Crystal; System; Theory; Computed lowest direct band-gap energy E_dir [eV]; measured
cubic LaAlO3; under biaxial strain of -1% in the (111) plane; HSE03; 4.720; unstrained LaAlO3 (R-3c): band gap 5.6 eV (single crystal, optical measurement)